Simulation summary

Sn2BiTaO6 [#225] by SevenNet-l3i5 (machine-learned potential) → formation energy -1.52 eV atom⁻¹
Co3PtGeSi3 [R3], +1.5% biaxial strain in the (11-20) plane by PBE → volume per atom 12.4 Å3/atom
CsRbPtCl3Br3 [R3m] by HSE06@PBE → calculated band gap Eg 2.80 eV
ordered Al2Mg0.5Zn0.5O4 [#216], +2% biaxial strain in the (111) plane by LDA → calculated minimum direct band gap 3.773 eV
γ-tin difluoride [#92], -1% biaxial strain in the (001) plane by PET-OMat-S (machine-learned potential) → volume per atom 19.1 Å3/atom [experiment: unstrained SnF2 (P212121): volume 18.11 Å³/atom (diffraction)]
WSSe, two-dimensional crystal, +0.8% biaxial strain in its plane by PBEsol+SOC → CBM effective mass 0.40 m_e
ordered Zn0.25Hg0.75S0.75Te0.25 [#25] by MACE-MPA-0 (machine-learned potential) → formation energy -0.06 eV atom⁻¹
Ba2TiSnO6 [#225], -0.8% biaxial strain in the (001) plane by PBE → strain-induced change in total energy 1.716 meV/atom, mean in-plane normal stress in the tension-positive convention -2.495 GPa
hexagonal manganese monotelluride, +1.6% biaxial strain in the (0001) plane by PBE → a-axis length 4.165 Å, unit-cell edge length c 6.356 Å, ρ 6.348 g/cm^3, nearest-neighbor distance averaged over all atoms 2.882 Å, minimum distance from Te to its nearest neighbors 2.882 Å, first-shell Te bond distance (max.) 2.882 Å [experiment: unstrained MnTe (NiAs type, P63/mmc): a = 4.12, c = 6.69 Å; unstrained MnTe (hexagonal, P63/mmc): density 6 g/cm³ (298 K)]
AlBAs2 [#51] by HSE06 → calculated band gap Eg 0.00 eV
Co3Cu4Al [#156] by PBEsol → a-axis length 2.534 Å, unit-cell edge length c 16.40 Å, ρ 8.337 g/cm^3, nearest-neighbor distance averaged over all atoms 2.484 Å
InGa4AlSb6 [#8], -3% biaxial strain in the (001) plane by r2SCAN → first-shell Sb bond distance (max.) 2.787 Å, strain along the (001) plane normal 2.314 %